| crystal | symmetry | case | experiment | theory | remark | calculated VBM–CBM gap [eV] |
|---|---|---|---|---|---|---|
| InNi2Mg | P6_3/mmc, No. 194 | - | - | HSE12 | - | 0.00 |
| GeSi2N4 | Fd-3m | at 7.5 GPa | - | DD-r²SCANH | - | 5.42 |
| Cd3Mg3Se2Te4 | P3m1, No. 156 | biaxially strained by -1% in the (0001) plane | - | RS-DDH | - | 1.92 |
| ordered Sn0.25Ge0.75O | Pm, No. 6 | - | - | evGW0@PBEsol | - | 1.51 |
| Na2HgSe2 | I4/mmm | - | - | optB88-vdW | - | 1.05 |
| Al3B4N7 | R3m, No. 160 | 10 GPa | - | HSE06 | - | 4.36 |
| beta-Ga2O3 | C2/m | -2.4% uniaxial strain along [100] | unstrained Ga2O3 (C2/m): band gap = 4.9 eV (bulk) | r2SCAN | - | 3.00 |
| GaPd5 | P-62m, No. 189 | - | - | PBEsol | - | 0.00 |
| YInAl2N4 | I-4 | +4.5% biaxial strain in the (001) plane | - | B3PW91 | - | 3.08 |
| Ta3NbAsP3 | Cm | - | - | HSE06 | - | 0.00 |
| Lu2O3 | P-3m1, No. 164 | 8 GPa | Lu2O3 (Ia-3) at ambient pressure: band gap = 5.5 eV | PBEsol | - | 4.08 |
| L12 Al3Ta | - | - | Al3Ta (I4/mmm): band gap = 0 eV (metallic, no gap) | GW (G0W0@PBE) | - | 0.00 |
| SnSr2O4 | P2_1/m, No. 11 | - | SnSr2O4 (Cmce): optical gap = 4.6 eV (roughly, at an unstated temperature, by optical absorption) | r²SCAN+rVV10 | - | 3.10 |
| Sn2ZrO6 | P-31m, No. 162 | - | - | r2SCAN | - | 3.95 |
| Ag2BaSiSe4 | I-42m, No. 121 | - | band gap = 1.83 eV (tetragonal) | PBEsol | doubtful: the gap is so narrow that the bands may be crossed or inverted | 0.14 |
| In5AsSb4 | Imm2 | - | - | v2-sregTM | - | 0.00 |